Simulation summary

| Crystal | Space group | experimental value | Theory | Theoretical band-gap energy [eV] |
|---|---|---|---|---|
| ZnSb2O4 | P42/mbc | - | hybrid DFT (HSE06) | 3.7 |
| orthorhombic BaLaCuTe$_3$ | Pnma, No. 62 | - | hybrid DFT (HSE06) | 1.2 |
| monoclinic AgAu$_3$I$_4$ | C2, No. 5 | - | HSEsol | 2.8 |
| monoclinic Sc$_2$WO$_6$ | P2/c, No. 13 | - | r2SCANh | 3.8 |
| K3Pb5ThF17 (potassium lead thorium fluoride) | P1 | - | hybrid DFT (HSE06) | 5.5 |
| orthorhombic Sb$_2$O(SeO$_3$)$_2$ | Imm2, No. 44 | - | HSE06+D3 | 4.2 |
| orthorhombic ordered Zr$_{0.25}$Ti$_{0.75}$O$_2$ | C222, No. 21 | - | hybrid DFT (HSE06) | 3.9 |
| As4S4 | I-42m | As4S4 (realgar, P21/c): band gap = 2.5 eV | hybrid DFT (HSE06) | 2.2 |
| hexagonal GeI$_2$ | P6$_3$/mmc, No. 194 | GeI2 (P-3m1): band gap = 2.59 eV (optical measurement) | hybrid DFT (HSE06) | 2.1 |
| monoclinic Cs$_2$SrSnO$_3$ | P2$_1$/m, No. 11 | - | DD-r2SCANH with spin-orbit coupling | 4.0 |
| tetragonal ordered BeTe$_{0.5}$Se$_{0.5}$ | I-42d, No. 122 | - | r2SCAN+rVV10 | 2.5 |
| SbN | P63mc | - | hybrid DFT (HSE06) | 1.8 |
| monoclinic Cu$_7$MgGe$_8$O$_{24}$ | P2/m, No. 10 | - | DFT (PBEsol) | 0.6 |
| orthorhombic Mg$_2$InPN$_4$ | Pmn2$_1$, No. 31 | - | hybrid DFT (HSE06) | 3.3 |
| YCuZnAs2 (yttrium copper zinc arsenide) | P3m1 | - | hybrid DFT (HSE06) | 0.6 |
| Fe2CoCuBe4 | P4/mmm | - | DFT (r2SCAN) | 0.0 |
| NaCl-type MgSe | - | MgSe (zincblende, F-43m): band gap = 4.0 eV | hybrid DFT (HSE06) | 2.7 |
| orthorhombic CsBaP | Pbcn, No. 60 | - | hybrid DFT (HSE06) | 1.9 |
| Ag3HgPO4 | C2 | - | HSEsol | 0.6 |
| cubic MgHfF$_6$ | Fm-3m, No. 225 | - | DD-r2SCANH with spin-orbit coupling | 13.8 |
| orthorhombic GeAsTe | Pnna, No. 52 | - | hybrid DFT (HSE06) | 1.8 |
| Ti3Nb4WC8 | R-3m | - | DFT (r2SCAN) | 0.0 |
| tetragonal Zn$_2$SnAs$_2$I$_2$ | P-4m2, No. 115 | - | DD-r2SCANH with spin-orbit coupling | 1.8 |
| tetragonal Be$_3$SiAs$_2$Se$_2$ | P-4m2, No. 115 | - | hybrid DFT (HSE06) | 2.1 |
| orthorhombic AgAlO$_2$ | - | band gap = 2.95 eV (powder) | hybrid DFT (HSE06) | 2.4 |
| cubic Ba$_4$Pd$_6$Sb$_{17}$ | I-43m, No. 217 | - | DFT (r2SCAN) | 0.0 |
| Rb2K4O | I4/mmm | - | DFT (r2SCAN) | 0.0 |
| SrGeO3 | Pm-3m | band gap = 2.7 eV (cubic perovskite) | DD-r2SCANH with spin-orbit coupling | 3.0 |
| TiTa4AlGe2 | I4/mcm | - | DFT (r2SCAN) | 0.0 |
| orthorhombic MgBe$_2$S$_3$ | Cmc2$_1$, No. 36 | - | r2SCAN+rVV10 | 4.4 |
| trigonal LiCaMgPTe | P3m1, No. 156 | - | HSE06 with spin-orbit coupling | 2.3 |
| half-Heusler LuPtBi | F-43m | - | TASK | 0.0 |